{"formula": "monoclinic ordered NbMoSe2.5Te1.5", "sg": "Pm", "xc": "r2SCAN+D3(BJ)", "calculated band gap [eV]": 0.00}
{"formula": "tetragonal ordered Cd0.5Zn0.5S", "sg": "P-4m2", "case": "under biaxial strain of +1% in the (110) plane", "xc": "PBE+D3", "volume [Å³ per atom]": 22.2}
{"formula": "cubic Si3As4", "sg": "P-43m", "xc": "LDA", "volume [Å³ per atom]": 21.3}
{"formula": "monoclinic SnGeSi10", "sg": "Cm", "case": "under biaxial strain of -3% in the (100) plane", "xc": "HSE06@PBE", "calculated band gap [eV]": 0.77}
{"formula": "ε-bismuth oxide", "case": "(100) plane strained biaxially by +1%, remaining dimensions unchanged", "xc": "PBEsol", "energy relative to the unstrained cell [meV/atom]": 0.755, "mean in-plane stress, positive in tension [GPa]": 1.044}
{"formula": "monoclinic ordered Sn0.5Ge1.5SiN4", "sg": "Pm", "xc": "PBE", "shortest distance from N to its first shell of neighbours [Å]": 1.702, "longest distance from N to its first shell of neighbours [Å]": 2.033}
{"formula": "orthorhombic TaW3C2N2", "sg": "Pmm2", "case": "under biaxial strain of -1% in the (001) plane", "xc": "PBEsol", "lattice constant a [Å]": 2.877, "lattice constant b [Å]": 5.606, "lattice constant c [Å]": 5.052, "density [g/cm³]": 15.99, "mean distance to the nearest neighbour [Å]": 2.173, "shortest distance from N to its first shell of neighbours [Å]": 2.169}
{"formula": "tetragonal Pt2CuAl", "sg": "P4/mmm", "case": "under uniaxial strain of -1.5% in the [110] direction", "xc": "PBEsol", "density of states within about 0.2 eV of the Fermi level [states/eV per atom]": 0.197, "mean Fermi velocity [10⁵ m/s]": 5.758, "energy relative to the unstrained cell [meV/atom]": 2.508, "uniaxial stress, positive in tension [GPa]": -3.945}
{"formula": "monoclinic Mg5ZnO6", "sg": "C2/m", "case": "under uniaxial strain of -2.4% in the [100] direction", "xc": "PBEsol", "longest distance from Zn to its first shell of neighbours [Å]": 2.152, "mean transverse strain [%]": 0.656}
{"formula": "tetragonal Pb2AlNbO6", "sg": "P4/mmm", "case": "under biaxial strain of -1% in the (001) plane", "xc": "HSE06@PBE", "calculated band gap [eV]": 2.54}
{"formula": "orthorhombic CuZnO2", "sg": "Pmc2_1", "xc": "rSCAN", "density of states within about 0.2 eV of the Fermi level [states/eV per atom]": 0.532, "spin polarisation near the Fermi level [%]": -96.38, "largest spin moment on one atom [μB]": 0.614}
{"formula": "tetragonal Ti3Ta2Ru4Cu", "sg": "P4mm", "xc": "PBEsol", "volume [Å³ per atom]": 14.6}
{"formula": "gamma′-TaCo3", "xc": "PBEsol", "lattice constant a [Å]": 3.586, "density [g/cm³]": 12.89, "mean distance to the nearest neighbour [Å]": 2.535, "experiment": "a = 3.61 Å (α cP4), density = 12.25 g/cm³ (α, Cu3Au type, X-ray density, metastable phase, X-ray diffraction)"}
{"formula": "wurtzite AlSb", "sg": "P63mc", "xc": "PBEsol", "calculated smallest direct gap [eV]": 0.986, "experiment": "AlSb (zincblende, F-43m): smallest direct gap = 2.3 eV (0 K, at zone centre)"}
{"formula": "cubic Ba2TiRuO6", "sg": "Fm-3m", "xc": "RPBE", "volume [Å³ per atom]": 13.4}
{"formula": "L10 CuNi", "sg": "P4/mmm", "case": "uniaxially strained by +3% along [100], zero transverse strain", "xc": "PBEsol", "lowest optical phonon at the zone centre (negative if imaginary) [cm⁻¹]": 191.8}
{"formula": "monoclinic Mo3Ru3Al5", "sg": "Cm", "case": "under biaxial strain of -2.4% in the (001) plane", "xc": "LDA", "density of states within about 0.4 eV of the Fermi level [states/eV per atom]": 0.689, "energy relative to the unstrained cell [meV/atom]": 14.36, "mean in-plane stress, positive in tension [GPa]": -7.124}
{"formula": "beta-cristobalite SiO2", "sg": "I-42d", "xc": "PBEsol", "remark": "doubtful: it includes the strain energy of another functional's geometry", "formation energy [eV per atom]": -2.86, "experiment": "SiO2 (P3121): formation enthalpy = -3.147 eV/atom (298 K, Kubaschewski thermochemical tables)"}
{"formula": "hexagonal HfVS4", "sg": "P-6m2", "xc": "PBE+D3(BJ)", "density of states within about 0.2 eV of the Fermi level [states/eV per atom]": 0.303, "spin polarisation near the Fermi level [%]": -52.28, "largest spin moment on one atom [μB]": 0.826}
{"formula": "orthorhombic K2NiAlF7", "sg": "Imma", "xc": "PBE+U", "volume [Å³ per atom]": 14.0}
{"formula": "MoSi2-type Hf2Cu", "sg": "I4/mmm", "xc": "r2SCAN", "density of states within about 0.2 eV of the Fermi level [states/eV per atom]": 0.454, "mean Fermi velocity [10⁵ m/s]": 3.890}
{"formula": "tetragonal Pb3S2Se", "sg": "I4/mmm", "case": "under biaxial strain of +1.6% in the (001) plane", "xc": "PBEsol", "calculated band gap [eV]": 0.42}
{"formula": "orthorhombic ReAl6", "sg": "Cmcm", "case": "under uniaxial strain of +2.4% in the [100] direction", "xc": "TPSS", "density of states within about 0.4 eV of the Fermi level [states/eV per atom]": 0.244}
{"formula": "monoclinic Pt3NiSi4", "sg": "Pm", "case": "under biaxial strain of +1% in the (001) plane", "xc": "PBEsol", "density of states within about 0.2 eV of the Fermi level [states/eV per atom]": 0.253, "energy relative to the unstrained cell [meV/atom]": 2.486, "mean in-plane stress, positive in tension [GPa]": 2.804}